DFT results

Calculations on ordered Sn0.25Ge0.5625Si0.1875 [Cm] (-1% biaxial strain in the (100) plane) with GGA-PBE yield an E_strain of 2.269 meV atom⁻¹ and a mean in-plane normal stress in the tension-positive convention of -1.327 GPa.

Calculations on CoAl4 [R-3m] with EAM (force field) (remark: doubtful: it relaxed to a cell whose proportions differ from the given one's by over 8%) yield a V/N of 15.5 Å3/atom.

With GGA-PBEsol, we obtain for HfZr3O8 [P-4m2] (+0.5% biaxial strain in the (001) plane) an E_strain of 0.837 meV atom⁻¹ and a mean in-plane normal stress in the tension-positive convention of 2.855 GPa.

Calculations on PdNi3Ge2Si2 [Pm] (+2.4% biaxial strain in the (100) plane) with PBE+rVV10L (remark: doubtful) yield an E_strain of 10.59 meV atom⁻¹.

With GGA-PBE, we obtain for VTiGeSi3 [C2] (-3.6% uniaxial strain along [100], other dimensions held) (remark: doubtful) an E_strain of 19.93 meV atom⁻¹.

Calculations on CsBaBr3 [Pnma] with LDA (remark: without LO-TO splitting) yield a top zone-centre optical mode of 147 cm-1.

Calculations on wurtzite manganese(II) oxide [P63mc] (spins alternating (0001) planes) with GGA-PBEsol yield a cell parameter a of 3.321 Å, a cell length c of 5.287 Å, a ρ of 4.664 g/cm^3 and a mean nearest-neighbour (NN) spacing of 1.938 Å. Measurements on MnO (Fm-3m) find a density of 5.43 g/cm³ (293 K). Measurements on MnO (P63mc) find a = 3.372, c = 5.386 Å (diffraction).

With GGA-PBE, we obtain for PtPdSi [F-43m] (-1.5% uniaxial strain along [001]) a ρ of 11.58 g/cm^3, a mean nearest-neighbour (NN) spacing of 2.486 Å, a smallest first-neighbour distance of palladium of 2.486 Å, a largest Pd–ligand distance in the first coordination shell of 2.486 Å and an average transverse strain of 0.775 %.

Calculations on Co2RuNb [Pmm2] with GGA-PBEsol yield an E_f of -0.17 eV atom⁻¹.

With PBE0@PBE, we obtain for WMoS2Se2 [P3m1] a calculated electronic band gap of 1.83 eV. As measured, WMoS2Se2 (alloy, P63/mmc) has an optical gap of 1.74 eV (nanostructure, UV-Vis absorbance).

Calculations on selenium [Pm-3m] with PBE+D3(BJ) yield a ρ of 6.046 g/cm^3, a mean nearest-neighbour (NN) spacing of 2.789 Å, a cell parameter a of 2.789 Å and a minimum distance from Se to any other atom of 2.789 Å. In experiments on Se (gray, hexagonal, P3121), the density is 4.809 g/cm³.

Calculations on Pb4C3Ge [Amm2] (-1% biaxial strain in the (010) plane) with GGA-PBEsol yield a V/N of 21.1 Å3/atom.

With r2SCAN+rVV10, we obtain for ordered In0.5Al0.5P [P-4m2] (+1% uniaxial strain along [001], other dimensions held) a calculated minimum direct band gap of 2.088 eV. As measured, In0.5Al0.5P (alloy, F-43m) has a smallest direct gap of 2.69 eV (film, 5 K).

Calculations on strontium aluminum niobate [I4/m] with revTPSS yield a calculated electronic band gap of 2.87 eV.

Calculations on Cu3Au-type PtNi3 with PW91 yield a net magnetic moment μ of 0.55 μB/atom. In experiments on it, the saturation moment per atom is 0.415 μB (Cu3Au type, 0 K, ordered state).

With GGA-PBE, we obtain for Sc2YLaO6 [P4/mmm] a ρ of 5.183 g/cm^3, a mean nearest-neighbour (NN) spacing of 2.182 Å, a cell parameter a of 4.047 Å, a cell length c of 8.092 Å and an average nearest-neighbor distance at the 6-coordinate Sc site of 2.024 Å.